Simulation summary

MS-B86bl gives Sn<sub>3</sub>O<sub>4</sub> (P2<sub>1</sub>/c, #14) a computed widest gap near the Fermi level of 1.862 eV and a computed gap between filled and empty levels of 1.862 eV. Measurements on Sn3O4 (P21/c) find a band gap of 2.46 eV (powder, nanostructure, UV-vis diffuse reflectance). DFT-HSE06 predicts that LaSe<sub>2</sub> (P2<sub>1</sub>/c, #14) has a computed band gap of 0.75 eV. When LaSe2 (P21/c) is measured, the band gap is 1.06 eV (film, optical transmission). r2SCAN+SOC predicts that a Ge-for-Au substitution in tetra-auricupride (CuAu) (6.25% Ge doping) has a density of states within about 0.4 eV of the Fermi level of 0.288 states/eV per atom. HSE06+D3(BJ) gives an atomically thin sheet of Nb<sub>2</sub>Sn<sub>2</sub>PtS<sub>10</sub> (Cm, #8) (2-layer slab) a computed smallest direct gap of 0.440 eV. DFT-PBEsol gives the (010) surface of Sn5Se6 (C2/m) (12.3 Å film) a work function of 4.56 eV. rVV10 gives an atomically thin sheet of V<sub>2</sub>ZrHf<sub>2</sub>Se<sub>10</sub> (C2/m, #12) (number of layers: 1) a work function of 5.63 eV. r2SCAN+rVV10 gives a Si-for-Al substitution in AlNi<sub>4</sub> (C2/m, #12) (1/6 substitution) a density of states within about 0.4 eV of the Fermi level of 1.237 states/eV per atom. OFR2 gives a La-for-Sr substitution in MoCoSr<sub>2</sub>O<sub>6</sub> (I4/m, #87) (1/6 substitution) (remark: not the ground state; doubtful: it includes the strain energy of another functional's geometry) a substitution energy of -1.74 eV. PET-MAD-S 1.6 (machine-learned potential) gives LaY3Sc4Pt8 (I4/mmm) a volume of 19.8 Å³ per atom. DFT-PBEsol gives the (001) face of Zn<sub>4</sub>Pd<sub>2</sub>Ba<sub>3</sub> (C2/m, #12) (film thickness 8.8 Å) a work function of 2.76 eV. rev-vdW-DF2 gives a W-for-Ti substitution in Sn<sub>3</sub>Ir<sub>2</sub>Ti<sub>3</sub> (P-62m, #189) (1/9 substitution) (remark: doubtful: the average over energy may be far from the value at the Fermi level itself, and can even change the other way) a density of states within about 0.4 eV of the Fermi level of 0.700 states/eV per atom. r2SCAN+rVV10 predicts that a Cl-for-O substitution in RuO<sub>3</sub> (P6<sub>3</sub>22, #182) (1/18 substitution) (remark: doubtful: it includes the strain energy of another functional's geometry) has a substitution energy of 0.84 eV. DFT-PBEsol gives a Pb-for-Ge substitution (site 2 of 2) in SnGeTe<sub>2</sub> (Pm, #6) (1/8 substitution) a substitution energy of -0.56 eV. SOGGA gives the (100) face of CrB-type MnB (film thickness 8.7 Å) a work function of 4.26 eV. DFT-PBEsol predicts that BaIr2 (P4332) has a Poisson's ratio (Hill average) of 0.385, a longitudinal speed of sound in a polycrystal of 3.491 km/s, a transverse speed of sound in a polycrystal of 1.509 km/s and an elastic Debye temperature of 173.7 K. Experimentally, BaIr2 (Fd-3m) has a Debye temperature of 147 K (polycrystal, calorimetric, T³ term of the low-temperature heat capacity). TASK gives the (100) face of In<sub>2</sub>Ag<sub>4</sub>Au<sub>5</sub> (Pbam, #55) (film thickness 10.5 Å) a work function of 4.24 eV.